First-principles data

| formula | space group | case | observed | functional | remark | result |
|---|---|---|---|---|---|---|
| ZrNb$_{3}$Pt$_{8}$ | Immm | - | - | vdW-DF | - | mean density of states in a window of roughly ±0.4 eV centred on E$_{F}$ 0.435 states/eV per atom |
| BaAuSn$_{3}$ | I4mm | -3% biaxial strain in the (001) plane, other dimensions held | - | r²SCAN | - | mean density of states in a window of roughly ±0.2 eV centred on E$_{F}$ 0.190 states/eV per atom; elastic strain energy 22.71 meV atom⁻¹; half-trace of the in-plane stress tensor (compression negative) -4.470 GPa |
| AuTaCl$_{6}$ | R$\bar{3}$ | - | - | r²SCAN | - | atomic volume 25 Å³ per atom |
| InGaAlSb3 | Cm | -3% uniaxial strain along [001] | - | HSE | - | atomic volume 31 Å³ per atom |
| Mg4Mo3WN8 | Imm2 | -3% biaxial strain in the (001) plane, other dimensions held | - | GW (G0W0 from r2SCAN) | - | calculated band gap 1.3 eV |
| FeNi$_{7}$B$_{4}$ | Cmm2 | +3% shear strain between [001] and [010] | - | OFR2 | - | mean density of states in a window of roughly ±0.4 eV centred on E$_{F}$ 0.680 states/eV per atom; spin polarisation near the Fermi level -12.86 %; highest spin magnetic moment among all atomic sites 1.942 μB |
| La$_{3}$CuHfSe$_{7}$ | P6$_{3}$ | - | - | AM05 | doubtful: it includes the strain energy of another functional's geometry | formation energy -1.6 eV atom⁻¹ |
| YSc$_{3}$O$_{6}$ | R$\bar{3}$ | - | - | HSE | - | atomic volume 13 Å³ per atom |
| CuHg$_{2}$AlTe$_{4}$ | Pmn2$_{1}$ | - | - | LDA | - | atomic volume 30 Å³ per atom |
| Ba2UAu2S5 | C2/m | - | - | GGA-PBEsol | doubtful | lowest Γ-point phonon frequency excluding acoustic modes (imaginary reported as negative) 19.14 cm-1 |
| Rb$_{2}$TiClBr$_{5}$ | I4mm | - | - | r²SCAN | doubtful | CBM effective mass 2.10 mₑ |
| La$_{3}$Cr$_{2}$N$_{6}$ | I4/mmm | no spin | La3Cr2N6 (I4/mmm): a = 3.853, c = 20.508 Å | r²SCAN | - | cell parameter a 3.844 angstrom; c lattice constant 19.95 angstrom; theoretical density 6.814 g/cm3; mean nearest-neighbour distance 2.065 angstrom |
| Si$_{2}$H$_{2}$Cl$_{4}$ | P2$_{1}$/c | +0.5% uniaxial strain along [001] | - | r2SCAN+rVV10 | doubtful | directionally averaged hole effective mass (harmonic mean) 6.365 mₑ |
| CN$_{2}$OSe$_{2}$ | P2$_{1}$2$_{1}$2$_{1}$ | - | - | rev-vdW-DF2 | - | median energy of optical transitions 4.908 eV |
| NiSi$_{2}$ | C2/m | - | - | GGA-PBEsol | - | mean density of states in a window of roughly ±0.2 eV centred on E$_{F}$ 0.308 states/eV per atom |
| Mo$_{3}$VS$_{8}$ | Cmcm | - | - | r2SCAN+SOC | - | mean density of states in a window of roughly ±0.4 eV centred on E$_{F}$ 0.317 states/eV per atom |
| HfPo | P63/mmc | - | volume = 23.95 Å³/atom (diffraction) | GGA-PBEsol | - | atomic volume 25 Å³ per atom |
| Cs$_{2}$PdTeO$_{6}$ | P$\bar{3}$m1 | - | - | r2SCAN-L | - | calculated direct gap E$_{g}$,dir 2.292 eV |
| Ti$_{2}$NbMo$_{3}$ | R$\bar{3}$m | - | - | PET-MAD-S 1.6 (machine-learned potential) | - | lowest Γ-point phonon frequency excluding acoustic modes (imaginary reported as negative) 164.6 cm-1 |
| Fe$_{6}$CoSi | P4/mmm | - | - | GGA-PBEsol | - | cell parameter a 3.941 angstrom; c lattice constant 5.548 angstrom; theoretical density 8.134 g/cm3; mean nearest-neighbour distance 2.410 angstrom; shortest bond length from Si to its first coordination sphere 2.409 angstrom; longest Si bond length in the first coordination shell 2.409 angstrom |
| YSc$_{2}$Hf$_{3}$N$_{6}$ | C2/m | +2% biaxial strain in the (010) plane | - | GGA-PBEsol | - | mean density of states in a window of roughly ±0.4 eV centred on E$_{F}$ 0.244 states/eV per atom; elastic strain energy 14.38 meV atom⁻¹; half-trace of the in-plane stress tensor (compression negative) 9.710 GPa |
| Pd$_{4}$NiCuSn$_{2}$ | Pmmm | +3% shear strain between [010] and [001] | - | MACE-MPA-0 (machine-learned potential) | - | elastic strain energy 2.629 meV atom⁻¹; shear stress 1.800 GPa |
| C2H10N2O5 | P21212 | at 4 GPa | C2H10N2O5 (P21212): a = 8.025, b = 10.3, c = 3.799 Å (diffraction, on the paper's own axes) | r2SCAN+D3(BJ) | - | cell parameter a 7.761 angstrom; unit cell dimension b 10.34 angstrom; theoretical density 1.775 g/cm3; mean nearest-neighbour distance 1.096 angstrom; shortest bond length from C to its first coordination sphere 1.253 angstrom; longest C bond length in the first coordination shell 1.253 angstrom |
| Pt$_{3}$Cu$_{2}$ | R$\bar{3}$m | at 20 GPa | - | GGA-PBEsol | - | mean density of states in a window of roughly ±0.2 eV centred on E$_{F}$ 0.758 states/eV per atom |